According to DFT-r2SCAN, TaNb<sub>6</sub>Sb (Pm-3, no. 200) has a V/N of 18.4 Å³ per atom.
According to DFT-r2SCAN, an Al<sub>12</sub>Pb(2 1 1) slab (I4/mmm, no. 139) has a surface energy σ of 0.82 J m-2.
At the DFT-r2SCAN level, the (103) surface of CaCu9Sn4 (I4/mcm) shows a surface energy σ of 1.01 J m-2.
According to r²SCAN+rVV10, Lu2OsIr3 (P63/mmc) has a heat of formation of -0.77 eV/atom.
At the r²SCAN+U+rVV10 level, 4H-SrMnO3 (P63/mmc) shows an elongation of the equilibrium morphology of 1.24, a particle flatness (Wulff model) of 1, a surface area fraction of the dominant form on the equilibrium crystal shape of 38 %, an area-averaged γ of the equilibrium crystal shape (ECS) of 1.42 J m-2, an E<sub>f</sub> of a 5 nm nanoparticle of -2.439 eV/atom and an equilibrium morphology sphericity of 0.94.
Measurements on PdSe2 (distorted pyrite-type orthorhombic, Pbca) find a density of 6.77 g/cm³. According to DFT-r2SCAN, 1T-PdSe2 (P-3m1) has a density of 7.13 g/cm³, a signed distance to the hull of all other phases (positive above) of 17 meV atom⁻¹, a cohesive energy of 3.36 eV/atom and a DOS at E<sub>F</sub> of 0.39 per eV per atom.
At the DFT-r2SCAN level, Ti5Rh6Ge (P2/m) shows a G-modulus of 80 GPa and a modulus of elasticity of 214 GPa.
According to DFT-r2SCAN, SrMn<sub>4</sub>O<sub>8</sub> (I4/m, no. 87) has a density of 5.28 g/cm³, a signed distance to the hull of all other phases (positive above) of 63 meV atom⁻¹, a cohesive energy of 5.11 eV/atom and a DOS at E<sub>F</sub> of 0.21 per eV per atom.
According to DFT-HSE06, PbSn<sub>3</sub>O<sub>5</sub> (P2<sub>1</sub>, no. 4) has a calculated E<sub>g</sub>^dir of 0.24 eV and a calculated energy gap including spin-orbit interaction of 0.26 eV.
According to DFT-r2SCAN, the (111) surface of GdPt4In (F-43m) has a surface energy σ of 1.41 J m-2.
At the DFT-r2SCAN level, a dilute Cu solute in Co3Ir (Pm-3m) shows a solution energy of Cu of 0.25 eV, a copper solution energy E<sub>sol</sub> at saturation of 0.25 eV, a Cu solute misfit volume ΔV of -3.2 Å^3 and an enthalpy of solution at saturation relative to that from the pure element of 0.00 eV.
In experiments on Cd0.8Zn0.2Te (alloy, F-43m), the optical gap is 1.57 eV (300 K, transmission cut-on energy, optical transmission). According to DFT-HSE06, ordered Cd<sub>0.8</sub>Zn<sub>0.2</sub>Te (I-4, no. 82) has a calculated band gap of 1.68 eV.
Experimentally, RbReO4 (I41/a) has a bulk modulus of 19.5 GPa (synchrotron powder XRD in a diamond-anvil cell). At the r²SCAN+rVV10 level, scheelite-type RbReO<sub>4</sub> shows an incompressibility of 27 GPa.
According to r²SCAN+rVV10, Hf<sub>2</sub>ON<sub>2</sub> (P1, no. 1) has a density of 10.56 g/cm³, a signed distance to the hull of all other phases (positive above) of -6 meV atom⁻¹ and a cohesive energy of 7.69 eV/atom.
At the DFT-r2SCAN level, the (231) surface of Cr4Al (I4/m) shows a surface energy σ of 2.58 J m-2.
According to DFT-r2SCAN, the (11-1) surface of Zr5N2 (C2/c) has a work function φ of 3.19 eV.
At the DFT-r2SCAN level, a NbNi<sub>2</sub>(3 3 1) slab (Fd-3m, no. 227) shows a surface energy σ of 2.61 J m-2.
At the DFT-HSE06 level, Ca7SnGe16O40 (C2) shows a calculated energy gap including spin-orbit interaction of 3.23 eV, a density of 4.96 g/cm³ and a signed distance to the hull of all other phases (positive above) of 22 meV atom⁻¹.
According to DFT-r2SCAN, BaSrInSbO<sub>6</sub> (F-43m, no. 216) has a density of 6.66 g/cm³, a signed distance to the hull of all other phases (positive above) of 25 meV atom⁻¹ and a cohesive energy of 4.95 eV/atom.
At the DFT-r2SCAN level, a neutral N vacancy in Ti<sub>3</sub>Ga<sub>2</sub>N (P4<sub>1</sub>32, no. 213) (N-rich) shows an E<sub>form</sub> of 4.44 eV.
According to DFT-r2SCAN, Fe<sub>3</sub>Pt<sub>13</sub> (Amm2, no. 38) has a magnetic moment per atom of 0.95 Bohr magnetons per atom.
According to DFT-r2SCAN, Sc<sub>7</sub>Mo<sub>12</sub>TcO<sub>48</sub> (P1, no. 1) (remark: the magnetic order is undecided) has a magnetic moment per atom of 0.03 Bohr magnetons per atom.
According to r²SCANh, Lu<sub>8</sub>Bi<sub>7</sub>NbO<sub>32</sub> (C2, no. 5) has a calculated band gap of 2.17 eV.
At the harmonic phonons (r²SCAN+U, with PBEsol+U's Born charges) level, Mg3NiO4 (Pm-3m) shows a softest zone-centre optic mode frequency (r²SCAN+U, negative when imaginary) of 226 cm⁻¹, a highest zone-centre mode frequency from r²SCAN+U, neglecting LO–TO splitting of 537 cm⁻¹, a wavenumber of the softest cell-doubling mode from r²SCAN+U (negative when imaginary) of 170 cm⁻¹, a wavenumber of the largest imaginary mode at the r²SCAN+U level (written as negative, 0 if absent) of 0 cm⁻¹, a maximum phonon frequency (r2SCAN+U) of 660 cm⁻¹ and a centroid of the r2SCAN+U phonon DOS of 381 cm⁻¹.